DFT results

GGA-PBE gives rhombohedral gold lithium chloride (AuLi5Cl6) (#146) (uniaxial [0001] strain of +2.4%) an energy relative to the unstrained cell of 0.868 meV/atom and a uniaxial stress, positive in tension of 0.626 GPa.
TPSS predicts that w-BN (#186) has a theoretical smallest direct gap of 8.588 eV. Experiment gives BN (hexagonal (layered), P63/mmc) a smallest direct gap of 6.42 eV (film, 300 K, photocurrent excitation spectroscopy).
GGA-PBEsol predicts that Cu2InScO4 (P-3m1) has a density of 5.598 g/cm³, a mean distance to the nearest neighbour of 1.897 Å, a lattice constant a of 3.244 Å, a lattice constant c of 11.42 Å and a mean distance from the Sc site to its 6 nearest neighbours of 2.118 Å.
PBEsol+D3 predicts that monoclinic BiSb3SeTe5 (#8) (remark: doubtful: the gap is so narrow that the bands may be crossed or inverted) has a theoretical band gap of 0.14 eV.
GGA-PBE gives L10 NiPt (P4/mmm) a density of 15.73 g/cm³, a mean distance to the nearest neighbour of 2.642 Å, a lattice constant a of 2.719 Å, a lattice constant c of 3.624 Å and a shortest distance from Pt to another atom of 2.642 Å.
WC predicts that cubic KTaO3 (uniaxial [110] strain of +1.5%) has a theoretical smallest direct gap of 2.661 eV. Measurements on unstrained KTaO3 (Pm-3m) find a smallest direct gap of 4.35 eV (single crystal, spectroscopic ellipsometry).
HSE06 gives scheelite-type KTcO4 (I41/a) (at 6 GPa) a theoretical smallest direct gap of 4.549 eV.
MACE-MPA-0 (machine-learned potential) gives cubic Be4ReGa intermetallic (#216) a bulk modulus of 231 GPa.